PBEsol predicts that monoclinic Br₃Cl₂In₃Tl₂ (#8) (remark: doubtful: the cell and its end members may not have kept one structure) has an enthalpy of mixing ΔH_mix from the C2/m end members Tl₅Cl₂Br₃ and In₅Cl₂Br₃ of 0.769 meV atom⁻¹. PBEsol predicts that trigonal CNSn₂Zr₄ (#164) has an enthalpy of formation of -1.09 eV atom⁻¹. PBEsol predicts that MgAg2SnSe4 (P-42m) (+3% uniaxial strain along [001], other dimensions held) has a DOS within ~0.2 eV of EF of 0.118 states/eV per atom, a strain energy of 4.634 meV atom⁻¹ and a tension-positive uniaxial stress of 1.824 GPa. evGW0@r2SCAN predicts that cubic Ru₂SiZr (#225) (-1% uniaxial strain along [001]) has a calculated minimum vertical band gap of 0.935 eV. SOGGA11-X gives monoclinic HfO₆PtSr₂ (#12) (-1.5% biaxial strain in the (001) plane) a calculated minimum vertical band gap of 5.948 eV. r2SCAN predicts that rhombohedral IrLa₆O₁₂ (#148) (+1.6% uniaxial strain along [0001]) has a net spin moment of 0.16 μB/atom. HSE06 gives orthorhombic Ge₅Si₄Sn (#44) (remark: doubtful) a me* of 0.26 m_0. r2SCAN gives orthorhombic B₂BaIr₂ (#70) a mass per unit volume of 11.21 g/cm³, an average nearest-neighbor distance of 2.350 Å, a cell length a of 6.220 Å, a cell length b of 9.561 Å, a cell length c of 10.83 Å and an average distance from the Ba site to its 24 nearest neighbors of 3.463 Å. r2SCAN gives NiSbO2 (C2221) (+3% uniaxial strain along [100]) a wavenumber of the lowest-lying optical phonon at the Brillouin zone centre (negative if imaginary) of 43.13 cm⁻¹. MACE-MPA-0 (machine-learned potential) gives GaAl4As5 (I-4m2) (remark: without LO-TO splitting) a highest-frequency Γ mode without LO–TO splitting of 350 cm⁻¹. PBEsol+DMFT predicts that rhombohedral AuCTaTi (#160) has a largest paramagnetic-state d-shell local moment at long times of 0.062 Bohr magnetons, a maximum short-time (τ = 0) d-shell moment of 1.564 Bohr magnetons and a quasi-particle mass in units of the bare band mass of 1.071. PET-OMat-S (machine-learned potential) gives trigonal PtY₃Zn₂ (#164) an atomic volume of 22.2 Å^3/atom. r2SCAN gives corundum-type Mn₂O₃ (#167) a mass per unit volume of 5.168 g/cm³, an average nearest-neighbor distance of 1.985 Å, a cell length a of 5.053 Å, a cell length c of 13.77 Å and an average distance from the Mn site to its 6 nearest neighbors of 2.026 Å. When it is measured, a = 5.04, c = 14.12 Å (corundum). When Mn2O3 (cubic, Ia-3) is measured, the density is 4.81 g/cm³ (specific gravity). HSE06 predicts that Rb2MgSiSe4 (I-42m) has a calculated E_gap of 3.75 eV. HSE06 predicts that rhombohedral LuO₆Sc₃ (#146) has a calculated E_gap of 6.19 eV. rMS-RPBEl predicts that monoclinic Ag₂Al₂S₃Se (#5) has a me* of 0.22 m_0. PBEsol gives tetragonal AuGeRh₂ (#123) an atomic volume of 14.6 Å^3/atom. PBEsol predicts that rhombohedral Ag₈F₆Se (#148) has a wavenumber of the lowest-lying optical phonon at the Brillouin zone centre (negative if imaginary) of -30.34 cm⁻¹. rev-vdW-DF2 predicts that orthorhombic LaN₃W (#26) has a me* of 0.34 m_0. HSE06 gives rhombohedral AlAs₃Ga₄N₂ (#160) an atomic volume of 17.9 Å^3/atom. optPBE-vdW gives tetragonal CSi₂Ti₆ (#123) an atomic volume of 14.9 Å^3/atom. LDA gives monoclinic La₈S₉Se₃ (#6) (remark: doubtful: it includes the strain energy of another functional's geometry) an enthalpy of mixing ΔH_mix from the Pnma end members La₂S₃ and La₂Se₃ of 3.120 meV atom⁻¹. EAM (force field) predicts that trigonal Au₂Cu₂Mo (#164) has an incompressibility of 129 GPa. PBEsol gives orthorhombic AlGaPSb (#24) a longitudinal wave speed cL in a polycrystal of 5.210 km s⁻¹, a vt (polycrystal) of 2.958 km s⁻¹ and a Debye temperature from elastic wave velocities of 338.1 K. HSE06 predicts that B7PSb6 (I-4m2) has a calculated E_gap of 0.67 eV. r2SCAN+D3(BJ) gives Sc3In3Al2N8 (P2/m) an atomic volume of 11.0 Å^3/atom. HSE06 gives B2 AlIr (#221) (-2.25% uniaxial strain along [001]) (remark: without LO-TO splitting) a highest-frequency Γ mode without LO–TO splitting of 300 cm⁻¹. optB86b-vdW gives cubic Ba₄PoTe₃ (#221) an atomic volume of 43.2 Å^3/atom. PBEsol gives rhombohedral KNbO₃ (#160) (+0.8% biaxial strain in the (11-20) plane) an atomic volume of 13.0 Å^3/atom. In experiments on unstrained KNbO3 (P4mm), the volume is 12.98 Å³/atom (diffraction). PBEsol predicts that tetragonal Cs₂O₄Te (#139) has an enthalpy of formation of -1.38 eV atom⁻¹. PBEsol predicts that monoclinic BrFr₂I₃Tl₂ (#6) has an enthalpy of formation of -1.20 eV atom⁻¹. PBEsol predicts that orthorhombic HfMnNb₂ (#71) (remark: without LO-TO splitting) has a highest-frequency Γ mode without LO–TO splitting of 252 cm⁻¹.